RhGaS in Pmn21 was studied in PBEsol (remark: doubtful: the gap is so narrow that the bands may be inverted), where its hole mass (harmonic mean over directions) equals 0.268 m_e.

Within r2SCAN, LiScAuAl in F-43m is found to have a volume of 16.4 Å³ per atom.

monoclinic WMo₂STe₃Se₂ in No. 8 ((001) biaxial strain, ε = +3%) was studied in rVV10 (remark: without LO-TO splitting), where its top optical phonon equals 337 cm⁻¹.

Co2Fe3 in C2/m (-1.2% biaxial strain in the (001) plane) was studied in MEAM (force field), where its volume equals 11.3 Å³ per atom.

Within vdW-DF, tetragonal Mg₂LaNbO₆ in No. 87 (remark: doubtful: it includes the strain energy of another functional's geometry) is found to have an energy of formation of -2.64 eV per atom.

cubic Na₂Rh in No. 225 was studied in PBEsol, where its lowest optical phonon at the zone centre (negative if imaginary) equals 151.9 cm⁻¹.

orthorhombic H₅NBr₂ in No. 44 (under 6 GPa) was studied in HSE06+D3, where its calculated smallest direct gap equals 6.192 eV.

rhombohedral PtNi in No. 166 ((112̄0) biaxial strain, ε = -0.5%) was studied in r2SCAN+rVV10, where its volume equals 13.1 Å³ per atom.

Within vdW-DF3-opt1, orthorhombic HfSnGe₂O₈ in No. 47 is found to have a hole mass (harmonic mean over directions) of 1.514 m_e.

Within r2SCAN, tetragonal Al₄PAs₃ in No. 115 ((001) biaxial strain, ε = +3%) is found to have a lowest optical phonon at the zone centre (negative if imaginary) of 93.14 cm⁻¹, a mean lattice thermal conductivity at 300 K of 53.49 W/(m K), a lattice thermal conductivity across the c axis at 300 K of 60.59 W/(m K), a lattice thermal conductivity along the c axis at 300 K of 39.27 W/(m K) and a mean lattice thermal conductivity at 300 K with a single isotope of each element of 53.49 W/(m K).

black P in Cmce was studied in r2SCAN+D3(BJ), where its volume equals 19.4 Å³ per atom. When it is measured, the volume is 19.03 Å³/atom (293 K, diffraction).

trigonal RbScGeCl₆ in No. 149 ((101̄0) biaxial strain, ε = -1.5%) was studied in PBEsol (remark: without LO-TO splitting), where its top optical phonon equals 306 cm⁻¹.

Within PBEsol on HSE06 bands with spin–orbit coupling, chalcopyrite ZnSiP₂ ((100) biaxial strain, ε = +2%) is found to have an electron mobility at 300 K (mean over directions) of 580.3 cm²/(V s), an electron mobility at 300 K (in the strained plane, on average) of 724.9 cm²/(V s) and an electron mobility at 300 K (normal to the strained plane) of 291.0 cm²/(V s). Experiment gives ZnSiP2 (I-42d) an electron mobility of 100 cm²/(V s) (n-type, 1e17-1e18 cm-3).

Within r2SCAN, Ti2HgI4 in C2/m is found to have a highest zone-centre vibration of the computed cell of 272.6 cm⁻¹.

rhombohedral BaSrBiAsO₆ in No. 146 was studied in PBEsol, where its hole mass (harmonic mean over directions) equals 0.984 m_e, its shear modulus (Hill average) equals 19.33 GPa, its Young's modulus (Hill average) equals 55.35 GPa, its elastic constant C11 equals 191.4 GPa and its elastic constant C12 equals 121.4 GPa.

Ti3InC in Cmmm was studied in r2SCAN, where its electron-phonon coupling constant λ equals 0.316 and its electrons' mean free path at 300 K equals 4.307 nm.